{"formula": "Ba2SrSb2", "sg": "P-3m1", "xc": "r²SCAN", "lattice constant a [Å]": 5.800, "lattice constant c [Å]": 7.394}
{"formula": "YNi2GeP", "sg": "I4mm", "case": "Si substituting for Ge, 1 in 5", "xc": "r²SCAN", "lattice constant a [Å]": 3.930, "lattice constant c [Å]": 9.565, "mean distance from the doped site to its 5 nearest neighbours [Å]": 2.286, "change in volume per atom [%]": -0.754}
{"formula": "Mn2Pd5Sb", "sg": "Pbam", "xc": "PBEsol", "lattice constant a [Å]": 5.489, "lattice constant b [Å]": 10.86, "lattice constant c [Å]": 4.077}
{"formula": "ZrV2SnSe8", "sg": "P2/m", "case": "hafnium replacing vanadium (site 1 of 2), 1 in 4", "xc": "rVV10", "lattice constant a [Å]": 6.608, "lattice constant b [Å]": 3.719, "lattice constant c [Å]": 12.00, "mean distance from the doped site to its 6 nearest neighbours [Å]": 2.700, "change in volume per atom [%]": 2.361}
{"formula": "Y2Co2Zn", "sg": "P4/mbm", "case": "gallium replacing zinc, 1 in 6", "xc": "r²SCAN", "lattice constant a [Å]": 6.950, "lattice constant c [Å]": 3.961, "mean distance from the doped site to its 4 nearest neighbours [Å]": 2.866, "change in volume per atom [%]": 4.806}
{"formula": "HfZrCr4", "sg": "F-43m", "case": "vanadium replacing chromium, 1 in 16", "xc": "r²SCAN", "lattice constant a [Å]": 7.097, "mean distance from the doped site to its 6 nearest neighbours [Å]": 2.534, "change in volume per atom [%]": 0.666}
{"formula": "HgSb2", "sg": "P-3m1", "case": "bismuth replacing antimony, 16.7% Bi", "xc": "r²SCAN", "lattice constant a [Å]": 4.303, "mean distance from the doped site to its 6 nearest neighbours [Å]": 3.144, "change in volume per atom [%]": 1.758}
{"formula": "Ag2HgSnSe2Te2", "sg": "C2", "xc": "r²SCAN", "lattice constant a [Å]": 14.04, "lattice constant b [Å]": 6.258, "lattice constant c [Å]": 6.248}
{"formula": "Mn4As6S3", "sg": "R3m", "case": "silicon replacing arsenic (site 2 of 4), 1 in 12", "xc": "r²SCAN", "lattice constant a [Å]": 6.756, "lattice constant c [Å]": 16.46, "mean distance from the doped site to its 4 nearest neighbours [Å]": 2.339, "change in volume per atom [%]": -1.093}
{"formula": "In3Ga3P5As", "sg": "Pm", "case": "germanium replacing gallium (site 1 of 3), 1 in 6", "xc": "r²SCAN", "lattice constant a [Å]": 7.015, "lattice constant b [Å]": 4.075, "lattice constant c [Å]": 9.897, "mean distance from the doped site to its 4 nearest neighbours [Å]": 2.476, "change in volume per atom [%]": 0.930}
{"formula": "AsS", "sg": "P212121", "xc": "r²SCAN+D3(BJ)", "lattice constant a [Å]": 5.507, "lattice constant b [Å]": 8.376, "lattice constant c [Å]": 9.616}
{"formula": "Mg3Nb6O11", "sg": "P-3m1", "case": "rhenium replacing niobium, 1 in 12", "xc": "r²SCAN", "lattice constant a [Å]": 6.037, "lattice constant c [Å]": 7.443, "mean distance from the doped site to its 5 nearest neighbours [Å]": 2.119, "change in volume per atom [%]": -0.767}
{"formula": "HgS", "sg": "P42/mnm", "xc": "r²SCAN", "lattice constant a [Å]": 7.213, "lattice constant c [Å]": 4.227, "density [g/cm³]": 7.027, "mean distance to the nearest neighbour [Å]": 2.518, "mean distance from Hg to its 4 nearest neighbours [Å]": 2.579, "measured": "HgS (phase not stated): density = 8.1 g/cm³ (given as specific gravity)"}
{"formula": "T′-La2CuO4", "sg": "I4/mmm", "case": "Y substituting for La, 1 in 10", "xc": "PBEsol", "lattice constant a [Å]": 3.947, "lattice constant c [Å]": 12.42, "mean distance from the doped site to its 4 nearest neighbours [Å]": 2.238, "change in volume per atom [%]": -1.345}
{"formula": "Sb3AsS6", "sg": "P21/m", "case": "bromine replacing sulfur (site 3 of 6), 1 in 24", "xc": "r²SCAN+D3(BJ)", "lattice constant a [Å]": 11.49, "lattice constant b [Å]": 3.775, "lattice constant c [Å]": 12.13, "mean distance from the doped site to its nearest neighbour [Å]": 2.683, "change in volume per atom [%]": 3.978}
{"formula": "NbPt2", "sg": "Immm", "xc": "r²SCAN", "lattice constant a [Å]": 2.811, "lattice constant b [Å]": 3.967, "lattice constant c [Å]": 8.516, "measured": "a = 2.801, b = 3.951, c = 8.459 Å (diffraction, on the paper's own axes)"}